Calculated properties

Formula	Symmetry	System	experiment	Theory	Calculated bandgap [eV]
Y₂Cu₄As₅	I4/mmm	-0.8% uniaxial strain along [110]	-	HSE	0.00
RbFeO₆I	P312	at 10 GPa	-	revPBE0	4.04
MgHCl	P63/mmc	+0.75% biaxial strain in the (11-20) plane	-	B3LYP	4.66
Mg₇Sn	P6̄m2	-	-	HSE	0.00
AlB2-type YSi₂	-	-1% uniaxial strain along [0001]	unstrained YSi2 (phase not stated): band gap = 0 eV (metallic, no gap)	HSE	0.00
open-framework Si (Si24)	Cmcm	+0.8% uniaxial strain along [001]	unstrained Si (Cmcm): band gap = 1.29 eV (powder, optical absorption edge)	r²SCANh	1.15
Pb2Cd3SnS6	P3m1	-	-	GGA-PBEsol	0.16
alpha-GeSe	-	+1.5% uniaxial strain along [010]	unstrained GeSe (Pnma): band gap = 1.2 eV (optical)	HSE	1.44
Ni₆BBi₂	Fm3̄m	-	-	rev-vdW-DF2	0.00
hexagonal delafossite ScCuO₂	-	+4.5% shear strain between [11-20] and [1-100]	unstrained ScCuO2 (phase not stated): optical gap = 3.3 eV	AK13	2.66
Cu₆Hf₂TaAs₆	P3̄1m	+1.5% biaxial strain in the (11-20) plane	-	GGA-PBEsol	0.00
CuPS₃	C2/m	C2/m order with 57% unlike pairs	CuPS3 (P42/mnm): band gap = 2.2 eV (298 K, UV-vis diffuse reflectance)	HSE	1.58